Al7TlP8S32 [No. 81] was studied in HSE06+D3, where its V/N equals 21.5 A^3/atom.
Within r²SCAN, intermetallic NbNi2 [No. 71] is found to have a V/N of 12.8 A^3/atom.
Sr2La2CuO2N2 [I4/mmm] was studied in r²SCAN, where its V/N equals 17.3 A^3/atom.
Within r²SCAN, Mn5FeCr6N12 (manganese iron chromium nitride) [No. 99] is found to have a V/N of 9.0 A^3/atom.
Within r2SCAN+rVV10, Mg3Si2Te6 [No. 163] is found to have a V/N of 28.7 A^3/atom.
Within r2SCAN+rVV10, MnSn3O8 (manganese tin oxide) [No. 47] is found to have a V/N of 11.3 A^3/atom.
BiAsO3 [P21/c] was studied in r2SCAN+rVV10, where its V/N equals 14.9 A^3/atom.
Within r2SCAN+rVV10, CsCuSnS3 (cesium copper tin sulfide) [No. 6] is found to have a V/N of 26.8 A^3/atom.
ZnBeS2 (zinc beryllium sulfide) [No. 26] was studied in r²SCAN, where its V/N equals 16.9 A^3/atom.
Li3MgScZrN4 [Cm] was studied in r²SCAN, where its V/N equals 10.4 A^3/atom.
(H3O)6Sn2SbCl18·24H2O [No. 2] was studied in r2SCAN+rVV10, where its V/N equals 11.0 A^3/atom.
Within r²SCAN, Be4Si3BC3N [No. 156] is found to have a V/N of 8.7 A^3/atom.
Within r²SCAN, Pd12AuSb3 (palladium gold antimonide) [No. 123] is found to have a V/N of 16.1 A^3/atom.
Within r²SCAN, VMnSi4 (vanadium manganese silicide) [No. 181] is found to have a V/N of 11.8 A^3/atom.
Within r2SCAN+rVV10, AgLiP2S6 [No. 12] is found to have a V/N of 20.7 A^3/atom.
Within HSE06, Zn15Hf16OsO48 (zinc hafnium osmium oxide) [No. 146] is found to have a V/N of 11.6 A^3/atom.
FeCoSi2 (iron cobalt silicide) [No. 11] was studied in r²SCAN, where its V/N equals 11.7 A^3/atom.
MoSn5Cd6Cu12Te17Se6Br [No. 1] was studied in r2SCAN+rVV10, where its V/N equals 27.9 A^3/atom.
Within r²SCAN, intermetallic MoOs3Al2 [No. 164] is found to have a V/N of 14.1 A^3/atom.
AcTaO4 [P2/c] was studied in r2SCAN+rVV10, where its V/N equals 14.6 A^3/atom.
Sr14Cu13As14 (strontium copper arsenide) [No. 174] (without spin polarization) was studied in r²SCAN, where its V/N equals 22.8 A^3/atom.
Ag [No. 12] was studied in r2SCAN+rVV10, where its V/N equals 18.4 A^3/atom. In the lab, Ag (Fm-3m) shows a volume of 17.06 Å³/atom (diffraction).
SmIrIn [P63mc] was studied in r²SCAN, where its V/N equals 22.0 A^3/atom.
Zr2ZnSi2 (zirconium zinc silicide) [No. 59] was studied in r²SCAN, where its V/N equals 17.5 A^3/atom.